[DFT (PBEsol)] TaGaCa2O6 [I4/m]: average high-frequency dielectric constant = 4.566, n_∞ (orientational average) = 2.137, Δn (n_e − n_o) = 0.033
[MACE-MPA-0 (machine-learned potential)] TiHfO4 [Pmc21] (remark: doubtful): Voigt–Reuss–Hill shear modulus = 26.63 GPa, modulus of elasticity (Hill average) = 74.03 GPa, ν_VRH = 0.390, longitudinal acoustic velocity (polycrystalline average) = 5.927 km s⁻¹, transverse acoustic velocity v_T in polycrystalline form = 2.517 km s⁻¹, elastic-constant Debye temperature T_D = 316.8 K
[PBE+D3(BJ)] Sn2Ti2S7Se [P3m1], neutral vacancy on the Ti sublattice (next to 6 S), 36-site supercell: average outward displacement of the defect's nearest neighbors = -0.189 angstrom, displacement d_max of the most displaced host atom = 0.760 angstrom
[DFT (PBEsol)] fluorite-type CoSi2, (111) face, 6.2 Å thin film (remark: doubtful: it includes the strain energy of another functional's geometry): surface energy σ = 1.64 J/m2
[DFT (PBE)] AlGa2In3N6 [Cm], neutral vacancy on the N sublattice (next to 1 Al, 2 Ga and 1 In), 36-site supercell: average outward displacement of the defect's nearest neighbors = 0.179 angstrom, displacement d_max of the most displaced host atom = 0.826 angstrom
[HSE06@PBE] AlIn2N3 [Cmc21]: theoretical bandgap = 2.00 eV
[SCAN] Ga3Al2As5 [Cm], Fe substituting for Ga (site 1 of 3), 1 in 9 (remark: doubtful: it includes the strain energy of another functional's geometry): substitution energy = 1.52 eV
[DFT (r2SCAN)] Ga2In3P3As2 [Imm2], (010) face, 8.1 Å thin film: ionization potential (IP) = 5.20 eV
[DFT (PBEsol)] TaTeF2 [P4/mmm], Br substituting for Te, 1 in 8: electronic density of states near the Fermi level (within about 0.4 eV) = 0.555 states/eV per atom
[rev-vdW-DF2] ZnPS3 [C2/m], atomically thin sheet, layer number N = 1: ionization potential (IP) = 5.97 eV
[DFT-LDA] In4Ga2Al2Sb3As5 [Pm]: volume per atom = 27.1 Å³/atom
[DFT (PBEsol)] WO3 [P21/c], N at the O position (site 3 of 3), 4.17% N doping: net spin magnetization integrated over the cell = 1 μ_B, highest spin magnetic moment among all atomic sites = 0.420 μ_B
[HSE06+D3(BJ)] Ge3Si3N8 [Pm]: theoretical maximum bandgap in the neighbourhood of the Fermi energy = 4.586 eV, theoretical HOMO-LUMO gap = 4.586 eV
[GFN1-xTB (tight binding)] Co4IrPtNi2Si8 [Cm]: highest phonon frequency at q = 0 for the cell used in the calculation = 406.2 cm-1, alloy formation enthalpy from the Pm parent compounds Co2PtNiSi4 and Co2IrNiSi4 = -1.214 meV per atom
[vdW-DF-cx] cotunnite-type SnCl2 [Pnma], Ga at the Sn position, 1 out of 8: theoretical maximum bandgap in the neighbourhood of the Fermi energy = 1.456 eV, theoretical HOMO-LUMO gap = 0.492 eV [experiment: undoped SnCl2 (Pnma): band gap = 3.9 eV (300 K, diffuse reflectance)]
[DFT (PBEsol)] SnSiGe2 [Pmn21], (100) face, H-terminated 4.1 Å slab: ionization potential (IP) = 4.92 eV